Simulation summary

cubic Cs3OI [Pm-3m] by WC → volume 39.2 Å³ per atom
tetragonal In2Pt2Ba [I4/mmm], at 3 GPa by r²SCAN+SOC → density of states within about 0.2 eV of the Fermi level 0.556 states/eV per atom
orthorhombic Zn3BeSe2Te2 [Pmm2] by SevenNet-l3i5 (machine-learned potential) → lowest optical phonon at the zone centre (negative if imaginary) 42.82 cm⁻¹
cubic SnAuHf6 [Pm-3] by r2SCAN → energy of formation -0.28 eV per atom
beta-cristobalite silica [I-42d], +4.5% biaxial strain in the (110) plane, other dimensions held by PBEsol → energy relative to the unstrained cell 15.52 meV/atom, mean in-plane stress, positive in tension 3.476 GPa
hexagonal ZnAgZr [P-6m2] by PET-OMAD-S (machine-learned potential) → volume 17.2 Å³ per atom
Ba2In2O5 [P21/c], on the lattice of Ba2Bi2O5 by DSH → calculated smallest direct gap 3.637 eV [experimental value: Ba2In2O5 (Ima2): optical gap = 2.94 eV (at an unstated temperature, by diffuse reflectance spectroscopy, on a polycrystal)]
monoclinic magnesium metavanadate [C2/m], -1.6% biaxial strain in the (010) plane by PET-OMat-S (machine-learned potential) (remark: without LO-TO splitting) → top optical phonon 966 cm⁻¹ [experimental value: unstrained MgV2O6 (C2/m): highest zone-centre phonon = 925 cm⁻¹ (powder, Raman)]